Formula & Symmetry & Case & Method & Remark & Result & experiment \\
\hline
Ag4SnBi & F-43m & - & optB88-vdW & - & density of states within about 0.4 eV of the Fermi level 0.332 states/eV per atom & - \\
Sb4SeTe5 & P2/m & - & r²SCAN+D3(BJ) & - & formation energy -0.16 eV/atom & - \\
(100) AgAuMn surface & I4mm & slab thickness = 5.0 Å & GGA-PBEsol & - & magnetic moment 1.44 μB/atom & - \\
Fe5Pd7 & C2/m & (100) surface, 6.6 Å film & LDA & - & magnetic moment 1.46 μB/atom & - \\
CrSeBr & - & S substituting for Se in a sheet, 1 in 12 & r²SCAN & - & substitution energy -0.35 eV & - \\
MgCu6Al & P-6m2 & neutral Mg-on-Cu antisite (site 2 of 2), 24-atom cell & rev-vdW-DF2 & - & density of states within about 0.4 eV of the Fermi level 0.298 states/eV per atom & - \\
Sr2SbBr & I41/amd & - & LDA & - & volume 33.4 Å³/atom & - \\
(100) AgCl surface & P4$_2$/mnm & slab thickness = 7.1 Å & HSE12 & - & calculated smallest direct gap 3.436 eV & bulk AgCl (Fm-3m): smallest direct gap = 5.15 eV \\
USbSe & P4/nmm & - & r²SCAN & - & volume 26.4 Å³/atom & volume = 25.20 Å³/atom (diffraction) \\
MnAl2 & Fddd & - & OFR2 & - & calculated band gap 0.00 eV & - \\
Ni$_4$PtMo & F-43m & neutral vacancy on the nickel sublattice, 24-atom simulation cell, with respect to the elemental phases & r²SCAN & - & formation energy 0.80 eV & - \\
ZnTi$_{10}$Sb$_5$ & C2 & neutral vacancy on the antimony sublattice (next to 10 Ti), 32-site supercell & GGA-PBEsol & doubtful: the average over energy may be far from the value at the Fermi level itself, and can even change the other way & density of states within about 0.4 eV of the Fermi level 1.024 states/eV per atom & - \\
TiSiO4 & F-43m & neutral Ti-on-Si antisite, 24-atom cell & r²SCAN & - & mean outward shift of the defect site's first shell of neighbours 0.154 Å; largest shift of a host atom 0.154 Å & - \\
Sr2Sc2Bi2S & I4/mmm & - & r²SCAN & - & volume 29.5 Å³/atom & - \\
Al$_6$PAs$_5$ & P-4m2 & neutral vacancy on the aluminum sublattice (site 3 of 3), 48-atom simulation cell, with respect to the elemental phases & PET-OMat-S (machine-learned potential) & doubtful: the cell, or its vacuum, may be too small for this result & formation energy 3.24 eV & - \\
(001) SiGe surface & P4$_1$22 & 12.5 Å thick hydrogen-passivated film & HSE & - & calculated smallest direct gap 1.679 eV & - \\